{"compound": "C6H8Al2O4", "space_group": "P-1", "method": "TM", "electron effective mass m* [m0]": 0.82}
{"compound": "In5N2PAs2", "space_group": "Imm2", "method": "HSE06", "calculated energy gap [eV]": 0.00}
{"compound": "LiNi2Al", "space_group": "P4/mmm", "system": "constrained to the MgNi2Al lattice", "method": "r2SCAN", "mean nearest-neighbor separation [Å]": 2.512, "mean distance d_avg of the 14 nearest atoms from the Li site [Å]": 2.769}
{"compound": "MoCd6", "space_group": "Fm-3m", "method": "PBEsol", "polycrystalline longitudinal elastic wave velocity vl [km/s]": 4.005, "polycrystalline shear wave velocity [km/s]": 2.143, "elastic Debye temperature θD [K]": 258.6}
{"compound": "fluorite-type NpH2", "method": "r2SCAN", "remark": "not the ground state", "maximum local spin moment [μ_B]": 3.532}
{"compound": "K2GaH5", "space_group": "P4/mmm", "method": "LDA", "bulk modulus K [GPa]": 25}
{"compound": "YF3", "space_group": "Pmmn", "method": "PBE0-1/3", "calculated energy gap [eV]": 11.04}
{"compound": "CsTaCl3", "space_group": "P63/mmc", "method": "PBEsol", "E_form [eV/atom]": -1.30}
{"compound": "W2ReSSe5", "space_group": "Cm", "method": "r2SCAN+D3(BJ)", "shortest Re nearest-neighbour distance [Å]": 2.366, "maximum first-shell bond length around rhenium [Å]": 2.535}
{"compound": "AuNi2InSn4", "space_group": "P-3m1", "system": "(11-20) biaxial strain, ε = -0.5%", "method": "HSE12", "volume [Å^3/atom]": 20.3}
{"compound": "Ta4ZnTlC2", "space_group": "P-6m2", "method": "vdW-DF", "remark": "doubtful: it includes the strain energy of another functional's geometry", "E_form [eV/atom]": -0.30}
{"compound": "NbSTe", "space_group": "F-43m", "method": "HSE06", "volume [Å^3/atom]": 24.6}
{"compound": "La3AuN3", "space_group": "P4/mmm", "system": "[100] axis strained uniaxially by +0.75%", "method": "PBEsol", "volume [Å^3/atom]": 18.0}
{"compound": "YbPt5", "space_group": "Cm", "method": "SevenNet-l3i5 (machine-learned potential)", "volume [Å^3/atom]": 17.6}
{"compound": "Ta3Fe5", "space_group": "R32", "method": "r2SCAN", "magnetic moment [Bohr magnetons per atom]": 1.09}
{"compound": "Pb2Al2O5", "space_group": "Immm", "method": "PBEsol", "calculated energy gap [eV]": 1.82}
{"compound": "RbCrSnSe4", "space_group": "P1", "system": "P1 order with 56% unlike pairs", "method": "PBEsol", "E_form [eV/atom]": -0.67}
{"compound": "BaAu2Si", "space_group": "P63/mmc", "system": "constrained to the BaNi2Si lattice", "method": "HISS", "calculated energy gap [eV]": 0.00}
{"compound": "La2Pt3ZnSn4", "space_group": "P-4m2", "system": "(001) biaxial strain, ε = +3%", "method": "PBEsol", "remark": "doubtful", "energy relative to the unstrained structure [meV per atom]": 10.51}
{"compound": "NbCrN", "space_group": "P4/nmm", "system": "+1.6% biaxial strain in the (100) plane", "method": "PBEsol+DMFT", "largest local d moment surviving at long times in the paramagnet [μ_B]": 0.105, "maximum instantaneous local moment of a d shell [μ_B]": 1.926, "effective mass enhancement": 1.232}
{"compound": "SnGeSeTe", "space_group": "Pmmm", "system": "1 GPa", "method": "PBEsol", "volume [Å^3/atom]": 25.9}
{"compound": "KIrS2", "space_group": "P-3m1", "method": "evGW0@PBEsol", "calculated energy gap [eV]": 2.12}
{"compound": "Mn2RuGaN", "space_group": "P4/mmm", "method": "PET-OMat-S (machine-learned potential)", "volume [Å^3/atom]": 11.6}
{"compound": "C14H10N2", "space_group": "P21/c", "system": "1 GPa", "experiment": "C14H10N2 (P21/c): a = 10.756, b = 5.601, c = 8.329 Å (single crystal, 296 K, single-crystal X-ray diffraction, on the paper's own axes)", "method": "r2SCAN+D3(BJ)", "cell length a [Å]": 10.41, "length of lattice vector b [Å]": 5.443, "length of lattice vector c [Å]": 7.824, "density [g/cm^3]": 1.562, "mean nearest-neighbor separation [Å]": 1.140, "shortest C nearest-neighbour distance [Å]": 1.079}